Calculated properties

MACE-MPA-0 (machine-learned potential) predicts that MgZn3S3Te in P3m1 has a volume of 23.1 Å³/atom.

PET-OMat-S (machine-learned potential) predicts that AuAl in #65 has a volume of 17.3 Å³/atom.

PET-OMat-S (machine-learned potential) predicts that Pb2HfTiO6 in #123 has a volume of 13.5 Å³/atom.

PW91 predicts that In2Ga3PSb4 in R3m has a volume of 31.1 Å³/atom.

Experiment gives unstrained MnTe (P63/mmc) a volume of 25.25 Å³/atom (diffraction). PBE gives α-MnTe (biaxially strained by -2% in the (0001) plane) (remark: doubtful) a volume of 23.3 Å³/atom.

SevenNet-0 (machine-learned potential) gives MgZnO2 in #156 (P3m1 ordering, 25% unlike pairs) a volume of 12.3 Å³/atom.

PBE+D3(BJ) gives Ti2Pt3Se10 in #164 a volume of 20.6 Å³/atom.

MACE-MPA-0+D3(BJ) (machine-learned potential) predicts that BAlP2 in #156 has a volume of 15.2 Å³/atom.

PBEsol predicts that Zr2TiPtSi4 in #6 (biaxially strained by -2% in the (001) plane) has a volume of 16.0 Å³/atom.

PET-OMat-S (machine-learned potential) gives BaNiSTe in #25 a volume of 26.2 Å³/atom.

Experiment gives Ag (Fm-3m) a volume of 16.87 Å³/atom (diffraction). MACE-MPA-0 (machine-learned potential) gives Ag in I4/mmm a volume of 18.3 Å³/atom.

PBEsol predicts that WTeO6 in #103 (under 2.5 GPa) has a volume of 12.9 Å³/atom.

Experiment gives unstrained InAs (F-43m) a volume of 27.79 Å³/atom (diffraction). PET-OMAD-S (machine-learned potential) predicts that wurtzite InAs (biaxially strained by -3% in the (0001) plane) has a volume of 27.1 Å³/atom.

r²SCAN+rVV10 predicts that luzonite-type In3GaAs4 in #215 has a volume of 26.7 Å³/atom.

PET-OMat-S (machine-learned potential) gives cubic Laves phase CaPt2 a volume of 19.1 Å³/atom.

PBEsol predicts that Y2GaAlO6 in #187 has a volume of 12.0 Å³/atom.

PET-OMat-S (machine-learned potential) predicts that MoPt in #187 has a volume of 15.5 Å³/atom.

PET-MAD-S 1.6 (machine-learned potential) predicts that TlBiTe2 in #166 has a volume of 35.7 Å³/atom.

PBEsol predicts that TaCrN2 in P3m1 (spins alternating (10-10) planes) has a volume of 11.2 Å³/atom.

rev-vdW-DF2 gives Ge2As2Te5 in #164 (under 6 GPa) a volume of 24.9 Å³/atom.

GFN1-xTB (tight binding) predicts that Co4IrSi10 in C2/m has a volume of 14.2 Å³/atom.

PBEsol gives Rb2Pd3Se4 in Fddd (+0.5% uniaxial strain along [010]) a volume of 26.3 Å³/atom.

PBE+U predicts that GeZr2SiO8 in #35 has a volume of 10.9 Å³/atom.

In the lab, VO2 (P21/c) shows a volume of 9.84 Å³/atom (diffraction). PBE gives VO2 in I4/mmm a volume of 11.3 Å³/atom.

PBE gives W4N3 in I4/mmm (at 2 GPa) a volume of 11.2 Å³/atom.

PBEsol predicts that Zr2Ti2CoPt in #12 (biaxially strained by +1% in the (100) plane) has a volume of 16.7 Å³/atom.

Experiment gives unstrained InN (P63mc) a volume of 15.39 Å³/atom (diffraction). GFN1-xTB (tight binding) predicts that rock-salt InN in Fm-3m (-0.75% biaxial strain in the (001) plane) has a volume of 14.2 Å³/atom.

RPBE predicts that Cs3Rb5O4 in #8 (Cm ordering, 58% unlike pairs) has a volume of 39.5 Å³/atom.

PET-OMat-S (machine-learned potential) gives WMo3 in C2/m (-1.5% biaxial strain in the (010) plane) a volume of 15.6 Å³/atom.

SevenNet-0 (machine-learned potential) gives RuCo2Ni2Si10 in I4mm (-1.5% biaxial strain in the (001) plane) a volume of 13.4 Å³/atom.

PBEsol+U gives HfZr2TiO8 in I-42m a volume of 10.9 Å³/atom.

PET-MAD-S 1.6 (machine-learned potential) gives Al3NSb2 in P3m1 a volume of 22.4 Å³/atom.